C15 ZrCo2: calculated and measured properties

C11
- calculated, EAM (force field): 228.1 GPa
- calculated, r2SCAN: 246 GPa
- calculated, PBEsol: 310.3 GPa
- calculated, MACE-MPA-0 (machine-learned potential): 215.4 GPa
- lab: 233 GPa

Formation energy
- calculated, RPBE: -0.298 eV/atom
- calculated, r2SCAN: -0.214 eV/atom
- calculated, LDA: -0.411 eV/atom
- calculated, PBE0: -0.172 eV/atom
- calculated, vdW-DF3-opt2: -0.362 eV/atom
- calculated, HSE06: -0.167 eV/atom
- calculated, r2SCAN0: -0.234 eV/atom
- calculated, PET-OMat-S (machine-learned potential): -0.326 eV/atom
- calculated, optB86b-vdW: -0.352 eV/atom
- calculated, BLYP: -0.325 eV/atom
- calculated, revTPSS: -0.316 eV/atom
- calculated, PBE: -0.328 eV/atom
- calculated, r2SCANh: -0.144 eV/atom
- calculated, PBEsol: -0.366 eV/atom
- lab: -107 kJ/mol, or -0.371 eV/atom (formation enthalpy, 298 K, direct synthesis calorimetry)

Debye temperature
- calculated, PBEsol: 467.2 K
- calculated, r2SCAN: 418 K
- calculated, EAM (force field): 384.7 K
- calculated, MACE-MPA-0 (machine-learned potential): 322.5 K
- lab: 420 K (from elastic constants)

Bulk modulus
- calculated, r2SCAN: 165 GPa
- calculated, MACE-MPA-0 (machine-learned potential): 166.7 GPa
- calculated, EAM (force field): 162.4 GPa
- calculated, PBE: 159 GPa
- calculated, PBEsol: 206.7 GPa
- lab: 153 GPa

Volume
- calculated, PBE0: 15.27 Å³/atom
- calculated, vdW-DF3-opt2: 13.35 Å³/atom
- calculated, PBE+D3: 13.23 Å³/atom
- calculated, PBE: 13.65 Å³/atom
- calculated, r2SCAN0: 15.58 Å³/atom
- calculated, r2SCAN+D4: 13.87 Å³/atom
- calculated, MACE-MPA-0 (machine-learned potential): 13.89 Å³/atom
- calculated, r2SCAN: 13.96 Å³/atom
- calculated, PBEsol: 13.1 Å³/atom
- calculated, LDA: 12.75 Å³/atom
- calculated, HSE06: 13.19 Å³/atom
- calculated, HSE06+D3: 14.43 Å³/atom
- calculated, rVV10: 13.91 Å³/atom
- calculated, HSEsol: 14.58 Å³/atom
- lab: 13.89 Å³/atom (diffraction)

Lattice constant a
- calculated, PBE+D3: 6.822 Å
- calculated, vdW-DF-cx: 6.818 Å
- calculated, vdW-DF2: 7.042 Å
- calculated, optB88-vdW: 6.879 Å
- calculated, LAK: 7.13 Å
- calculated, LDA: 6.738 Å
- calculated, revPBE: 6.954 Å
- calculated, r2SCAN: 6.84 Å
- calculated, r2SCANh: 6.985 Å
- calculated, rev-vdW-DF2: 6.854 Å
- calculated, rVV10: 6.937 Å
- calculated, PBEsol: 6.803 Å
- calculated, PBE: 6.894 Å
- calculated, r2SCAN+D4: 6.93 Å
- lab: 6.901 Å (MgCu2 (C15) type)
- lab: 6.953 Å (C15)
- lab: 6.95 Å